Compound & Symmetry & Case & Functional & Result & experimental value \\
\hline
Ba4Sr5B6N12 & P-43m & - & DD-r2SCANH with spin-orbit coupling & difference between the lowest direct and fundamental band gaps (E_dir − E_g) in DD-r2SCANH 0.00 eV & - \\
Mg2CdBe2Te5 & Cc, No. 9 & - & r2SCAN+rVV10 & volume 28.7 Å³/atom & - \\
SrZnO2 & P3121, No. 152 & - & DFT-r2SCAN & volume 15.2 Å³/atom & SrZnO2 (Pnma): volume 13.90 Å³/atom (diffraction) \\
Cu4Pd12S7 & I-43m, No. 217 & - & DFT-r2SCAN & shear modulus of elasticity 33 GPa; E 90 GPa & - \\
Mn4O7 & R-3 & - & r2SCAN+U & E_f -1.87 eV/atom & - \\
Li7Zn4InSi4S16 & P2, No. 3 & - & DFT-r2SCAN & E_f -1.03 eV/atom & - \\
Os4ZnAl6Si & P2 & - & DFT-r2SCAN & magnetization M 0.00 μB/atom & - \\
BaPd2Se3 & P41212 & - & DFT-r2SCAN & crystal density 6.00 g cm⁻³; ΔE vs. competing phases 41 meV atom⁻¹; cohesive energy E_c 3.98 eV/atom & - \\
PrAl2N3 & Cmc21, No. 36 & - & DFT-r2SCAN & E_f -1.52 eV/atom & - \\
VW8 & I4/mmm & dilute Cu solute & DFT-r2SCAN & Cu solution enthalpy 1.80 eV; solution energy of Cu referenced to its chemical potential at saturation 1.80 eV; change in crystal volume on incorporating a single copper impurity -0.7 Å³; heat of solution at saturation minus that from the element 0.00 eV & - \\
Mg12TeS11 & Cmmm, No. 65 & - & DFT-r2SCAN & magnetization M 0.00 μB/atom & - \\
Ag15Sn7TcBSe8S16 & P1, No. 1 & - & r2SCAN+rVV10 & magnetization M 0.00 μB/atom & - \\
RhTa7Nb7ReO40 & Cm, No. 8 & (001) facet & DFT-r2SCAN & γ_surf 0.70 J/m2 & - \\
Fe5GeSi2 & Cmcm & (010) surface & DFT-r2SCAN & γ_surf 1.88 J/m2 & - \\
Ra3Ta4O12 & Im-3m, No. 229 & - & DFT-r2SCAN & volume 14.3 Å³/atom & - \\
ScAg3 & I4/mmm, No. 139 & (101) facet & DFT-r2SCAN & E_vac − E_F 4.18 eV & - \\